compound; space group; case; method; computed bandgap energy [eV]; experiment
tetragonal Nb2ZrCN2; No. 139; -; DFT-LDA; 0.0; -
zinc-blende ZnSe; No. 216; P = 4 GPa; HSE06@PBE; 2.7; ZnSe (F-43m) at ambient pressure: band gap = 2.7 eV (bulk)
beta-Sn; I41/amd; at 1.5 GPa; DFT (PBEsol); 0.0; Sn (I41/amd) at ambient pressure: band gap = 0 eV (a metal, no gap)
cubic Li4H3I; No. 221; -; hybrid DFT (HSE06); 4.1; -
B2 RhIn; -; -; DFT-LDA; 0.0; -
matlockite PbFCl; -; -; DFT (PBE); 3.5; optical gap = 4.59 eV (single crystal, transmission edge)
cristobalite-type BPO4; No. 82; P = 8 GPa; rVV10; 7.4; -
cubic ordered KBr0.25Cl0.75; No. 221; -; r2SCAN+D3(BJ); 5.6; -
rutile-type MgH2; -; under +4.5% shear between [001] and [100]; DFT (r2SCAN); 4.3; -
B3 BeTe; -; [111] axis strained uniaxially by -1%; PBE+D3(BJ); 2.9; unstrained BeTe (zinc blende, F-43m): band gap = 2.8 eV (300 K, indirect, optical reflection)
trigonal MgGeN2; No. 156; -; HSE06@PBE; 1.5; MgGeN2 (Pna21): band gap = 4.28 eV (film, optical transmittance)
Mo; Im-3m; -; DFT (r2SCAN); 0.0; band gap = 0 eV (a metal, no gap)
trigonal AlB2N2P; No. 156; biaxially strained by -3% in the (0001) plane; BLYP; 0.0; -
cubic ordered Na0.25Li0.75I; No. 221; -; HSE06@PBE; 5.1; -
NaCl-type SrTe; -; -; hybrid DFT (HSE06); 2.4; smallest direct gap = 3.6 eV (optical spectroscopy)
AgAl4; I4/m; -; DFT (r2SCAN); 0.0; -